Simulation summary

When wurtzite ZnTe (space group P63mc) is calculated with PET-OMAD-S (machine-learned potential), the energy difference ΔE with respect to the zincblende phase is 3.56 meV atom⁻¹.

When NaAlSe₂ (space group R3m, No. 160) is calculated with hybrid DFT (HSE06), the calculated lowest direct band-gap energy E_dir is 3.020 eV.

When CsNaLi₂Sn₂S₄ (space group Cm, No. 8) is calculated with hybrid DFT (HSE06) (remark: doubtful: it includes the strain energy of another functional's geometry), the E_f is -0.95 eV/atom.

When Sn₂PbGeSe₂Te₂ (space group Pm, No. 6) (+0.8% isotropic strain within the (001) plane) is calculated with r2SCAN+rVV10, the energy relative to the unstrained structure is 0.869 meV atom⁻¹ and the average in-plane normal stress (+ tensile, − compressive) is 0.582 GPa.

We ran PET-OMat-S (machine-learned potential) on Hf₃TiRh₄Sb₄ (space group P-43m, No. 215) and found that its GH is 59.14 GPa, its VRH-averaged elastic modulus E is 154.5 GPa, its C11 is 208.2 GPa, its C12 is 94.92 GPa, its C44 is 60.89 GPa and its Poisson's ratio from the Hill-averaged bulk and shear moduli is 0.306.

When Ti₂CN (space group P3m1, No. 156) is calculated with DFT (r2SCAN), the E_f is -1.53 eV/atom.

When B20 PtAl (space group P2₁3, No. 198) is calculated with DFT-LDA, the average volume per atom is 14.2 Å3/atom.

We ran DFT-LDA on Ca₃SiO (space group Imma, No. 74) (using the Sr₃SiO cell parameters) and found that its calculated lowest direct band-gap energy E_dir is 0.253 eV. Experimentally, unstrained Ca3SiO (Imma) has a band gap of 0.87 eV (powder, diffuse reflectance).

We ran PET-MAD-S 1.6 (machine-learned potential) on NbPt (space group Amm2, No. 38) (+1% uniaxial deformation along [001]) and found that its average volume per atom is 16.7 Å3/atom.

We ran DFT (PBEsol) on Sr₂IrCuN₂ (space group Pmmm, No. 47) (using the Ca₂IrCuN₂ cell parameters) (remark: without LO-TO splitting) and found that its highest-frequency Γ mode without LO–TO splitting is 948 cm^-1.

When GeSi2 (space group P-3m1) (+3% biaxial strain in the (0001) plane) is calculated with PET-OMat-S (machine-learned potential), the mean phonon thermal conductivity κph at a temperature of 300 K is 57.84 W/m·K, the κph(300 K) perpendicular to the c axis is 63.97 W/m·K, the κph ∥ c at 300 K is 45.58 W/m·K and the isotropic average of the lattice thermal conductivity tensor at 300 K in the absence of isotopic disorder is 65.59 W/m·K.

We ran DFT (PBEsol) on Cu₃S₂Se (space group R3m, No. 160) and found that its lowest optical-branch frequency at the BZ center (negative for an imaginary mode) is 55.47 cm^-1.

We ran MACE-MPA-0 (machine-learned potential) on La₃YO (space group Pm-3m, No. 221) (1 GPa) (remark: without LO-TO splitting) and found that its highest-frequency Γ mode without LO–TO splitting is 269 cm^-1.

When NbO-type WN (biaxially strained by +2% in the (001) plane, cell otherwise fixed) is calculated with MACE-MPA-0 (machine-learned potential), the energy relative to the unstrained structure is 18.77 meV atom⁻¹ and the average in-plane normal stress (+ tensile, − compressive) is 12.20 GPa.

When scrutinyite (PbO₂) (+1% uniaxial deformation along [100]) is calculated with PET-OMAD-S+D3(BJ) (machine-learned potential), the average volume per atom is 13.4 Å3/atom. Measurements on unstrained PbO2 (Pbcn) find a volume of 13.49 Å³/atom (diffraction).

We ran DFT (r2SCAN) on Ti₂NiAu (space group P4mm, No. 99) (-2.4% isotropic strain within the (100) plane) and found that its c lattice constant is 5.880 Å, its mass per unit volume is 9.834 g cm⁻³, its mean nearest-neighbor separation is 2.610 Å, its shortest center-to-vertex distance in the Ti coordination polyhedron is 2.528 Å, its distance from titanium to the furthest atom in its first coordination sphere is 3.266 Å and its (100) out-of-plane strain is 3.174 %.